How well do first-principles methods describe Ba2MgUO6 (Fm-3m)?

Formation energy. Measurements give -3245.9 kJ/mol, or -3.3641 eV/atom (formation enthalpy, 298.15 K) and -3245.9 kJ/mol, or -3.3641 eV/atom (formation enthalpy, perovskite type, 298.15 K, solution calorimetry). Calculations give -3.369 eV/atom with r2SCAN+rVV10, -3.315 eV/atom with r2SCAN+U, -3.311 eV/atom with r2SCAN meta-GGA and -3.174 eV/atom with HSE06 hybrid DFT.

Lattice constant a. Experiment gives 8.379 Å and 8.381 Å (experimental value quoted from Galasso). Calculations give 8.344 Å with DFT (PBEsol) and 8.391 Å with r2SCAN meta-GGA.

Highest zone-center phonon (calculated without LO-TO splitting). Experiment gives 753 cm⁻¹ (powder, Raman). Calculations give 748.2 cm⁻¹ with DFT (PBEsol) and 751.3 cm⁻¹ with r2SCAN meta-GGA.